Computed values

We ran DFT (LDA) on Co2Au3In3 (P3m1) (+3% uniaxial strain along [0001]) and found that its V/N is 18.9 Å^3/atom.
When tetragonal YOCl (P4/nmm) (+3% (110) biaxial strain) is calculated with DFT-PBE, the V/N is 18.0 Å^3/atom. In experiments on unstrained YOCl (P4/nmm), the volume is 16.75 Å³/atom (diffraction).
We ran AM05 on HgZnTe2 (R3m) and found that its V/N is 31.1 Å^3/atom.
We ran PET-OMat-S (machine-learned potential) on Sc2In2AlN5 (I4mm) and found that its V/N is 11.7 Å^3/atom.
When Ga3AlO6 (Cm) (-1.6% biaxial strain in the (100) plane) is calculated with DFT-PBE, the V/N is 10.6 Å^3/atom.
When In2GaAlSb4 (P-4m2) (+1.2% (001) biaxial strain) is calculated with DFT-PBEsol, the V/N is 32.0 Å^3/atom.
We ran PBE+U on Gd5B8Ge2 (P4/mbm) and found that its V/N is 14.8 Å^3/atom.
When Fe3Co2Mn (P-3m1) (-1% (10-10) biaxial strain) is calculated with PET-OMat-S (machine-learned potential), the V/N is 11.1 Å^3/atom.
When In2CrO6 (P-31m) (-1.5% uniaxial strain along [0001]) is calculated with DFT-PBEsol, the V/N is 11.1 Å^3/atom.
When Cu2CoSnSe4 (Fmm2) (at p = 1.5 GPa) is calculated with PET-OMat-S (machine-learned potential), the V/N is 22.7 Å^3/atom. In the lab, Cu2CoSnSe4 (I-42m) at ambient pressure shows a volume of 22.72 Å³/atom (diffraction).
We ran PET-MAD-S 1.6+D3(BJ) (machine-learned potential) on Bi3SbSe6 (R3m) and found that its V/N is 28.3 Å^3/atom.
When AgY2Ge2 (P4/mbm) is calculated with DFT-PBEsol, the V/N is 20.9 Å^3/atom.
We ran PET-MAD-S 1.6 (machine-learned potential) on Si2CGe (Pmn2_1) (-0.75% (001) biaxial strain) and found that its V/N is 14.6 Å^3/atom.
We ran DFT-PBEsol on Ta2NbMoC4 (C2/m) (+1.5% biaxial strain in the (100) plane) and found that its V/N is 11.0 Å^3/atom.
When CrReS6 (P4/m) is calculated with DFT (r2SCAN), the V/N is 19.3 Å^3/atom.
We ran DFT-PBE on spinel GeFe2O4 (+1.6% strain applied along the [111] axis) and found that its V/N is 10.8 Å^3/atom. Experiment gives unstrained GeFe2O4 (Fd-3m) a volume of 10.63 Å³/atom (diffraction).